Computed values

HfSiTe [P4/nmm] by PBEsol -> volume 21.0 Å³ per atom [experiment: volume 21.84 Å³/atom (diffraction)]
Ag2CdSnSe2Te2 [C2] by optPBE-vdW -> energy of formation -0.25 eV per atom
CsVCl3 [P6_3/mmc] by vdW-DF2 (remark: doubtful: the run may have ended in a false, metastable or unconverged electronic or spin state) -> largest spin moment on one atom 2.107 μB [experiment: ordered moment 1.97 μB (for V, neutron diffraction)]
Ca2BiSbO6 [C2/m] by SevenNet-l3i5 (machine-learned potential) -> volume 14.4 Å³ per atom
HfZrPt2AlBi [I-4], uniaxially strained by +1% along [001] by r2SCAN -> volume 21.3 Å³ per atom
In2CoNi9 [P4/mmm] by MACE-MPA-0 (machine-learned potential) -> lowest optical phonon at the zone centre (negative if imaginary) 86.59 cm⁻¹
TiMnIrRu [P4_2/mmc] by r2SCAN -> transverse speed of sound in a polycrystal 3.131 km/s, elastic Debye temperature 429.7 K
C6H6N2OTe2 [P2_1] by rVV10 -> theoretical band gap 0.67 eV
AgZn5 [Cmmm] by r2SCAN -> bulk modulus 93 GPa
InGa2Sb3N6 [Amm2] by PET-OMat-S (machine-learned potential) -> energy of formation 0.41 eV per atom
NiGeO2 [P1], external pressure of 4 GPa by SOGGA11-X (remark: doubtful) -> theoretical smallest direct gap 2.115 eV
Hf2ReRh [P4/mmm], in the Hf2MnRh lattice by r2SCAN -> bulk modulus 266 GPa
Rb4ZrTiSb4 [I222] by PBEsol -> volume 40.8 Å³ per atom
CrRu5Si4 [P4/mmm] by PET-OMat-S (machine-learned potential) (remark: not the ground state) -> bulk modulus 237 GPa
C16H4Cl4N4 [P-1], external pressure of 2 GPa by HSE06+D3 -> theoretical smallest direct gap 2.341 eV
Cs3GeSb3 [Cm], in the Cs3PbSb3 lattice by r2SCAN -> mean distance to the nearest neighbour 3.280 Å, mean distance from the Ge site to its 3 nearest neighbours 2.809 Å
Cs2LiBiCl6 [Fm-3m] by PBEsol -> shear modulus (Hill average) 11.78 GPa, Young's modulus (Hill average) 30.18 GPa, elastic constant C11 38.73 GPa, elastic constant C12 15.05 GPa, elastic constant C44 11.74 GPa
ZrSnPt3Se10 [P3m1] by r2SCAN+rVV10 -> lattice constant a 3.757 Å, lattice constant c 28.10 Å, density 7.662 g/cm³, mean distance to the nearest neighbour 2.588 Å
triple perovskite Ba3CoNb2O9, shear strain of +4.5% between the [0001] and [11-20] directions by r2SCAN -> net moment 0.20 μB per atom [experiment: unstrained Ba3CoNb2O9 (P-3m1): saturation moment per atom 0.1 μB (powder, in a saturating field, 0.5 K, SQUID magnetometry)]
AgCu3Ga3 [I4mm], in the AgCu3Al3 lattice by HSE06 -> theoretical band gap 0.00 eV
Cu7Pb [I4/mmm] by r2SCAN -> bulk modulus 126 GPa
FePtAl2 [P4/mmm] by HSE12s -> elastic constant C13 125.1 GPa, elastic constant C33 393.8 GPa, elastic constant C44 128.8 GPa, Poisson's ratio (Hill average) 0.285, longitudinal speed of sound in a polycrystal 5.834 km/s, transverse speed of sound in a polycrystal 3.198 km/s
PbMgSeTe [Pmn2_1] by PBEsol -> mean electron mass 0.20 electron masses
Hf4N3 [R-3m] by LAK -> density of states within about 0.2 eV of the Fermi level 0.279 states/eV per atom
BiAs7S12 [Pm] by HSE06+D3(BJ) -> theoretical smallest direct gap 1.672 eV
InSb [P6_3/mmc], in the InAs lattice by PBEsol -> theoretical band gap 0.00 eV [experiment: unstrained InSb (sphalerite, F-43m): band gap 0.17 eV (300 K, direct)]
Al5P2AsSb2 [R3m], R3m-ordered, unlike-pair fraction 14% by HSE06 -> lattice constant a 4.090 Å, lattice constant c 50.30 Å, density 3.522 g/cm³, mean distance to the nearest neighbour 2.464 Å
XeC2O4F2 [C2/m], external pressure of 1 GPa by r2SCAN+D3(BJ) -> lowest optical phonon at the zone centre (negative if imaginary) 63.50 cm⁻¹
RbTiBr3 [P63/mmc], -1.6% biaxial strain in the (11-20) plane by PBEsol -> net moment 0.27 μB per atom
InNi4Ga3 [R-3m], uniaxially strained by +4.5% along [11-20] by r2SCAN -> lattice constant c 20.62 Å, density 8.944 g/cm³, mean distance to the nearest neighbour 2.453 Å, shortest distance from Ga to its first shell of neighbours 2.386 Å, longest distance from Ga to its first shell of neighbours 2.604 Å, mean transverse strain -1.724 %
K2AlGaS4 [C2] by PBEsol -> volume 29.9 Å³ per atom
C10H2F4O2Te [P-1] by rVV10 (remark: without LO-TO splitting) -> top optical phonon 3180 cm⁻¹